DFT results

zirconia in Pca21, no. 29
functional: GGA-PBEsol
average volume per atom: 11.2 Å³/atom
expt.: volume = 11.28 Å³/atom (diffraction)

ScBi2AlO6 in R3
functional: MACE-MPA-0 (machine-learned potential)
average volume per atom: 13.5 Å³/atom

ordered Na0.5Li0.5Ta0.5Nb0.5O3 in R3, no. 146
functional: GGA-PBEsol
average volume per atom: 11.3 Å³/atom

TiSnO4 in Cmmm
functional: GGA-PBEsol
average volume per atom: 11.3 Å³/atom

NiAs-type platinum monobismuthide
functional: DFT-LDA
average volume per atom: 22.3 Å³/atom
expt.: volume = 22.13 Å³/atom (diffraction)

ordered Ga0.25Al0.75Sb0.25As0.75 in Amm2, no. 38
functional: r2SCAN meta-GGA
average volume per atom: 24.5 Å³/atom

W2P3N in Cm, no. 8
functional: GGA-PBEsol
average volume per atom: 14.3 Å³/atom

NbSiC2 in R3m, no. 160
functional: GGA-PBE
average volume per atom: 12.4 Å³/atom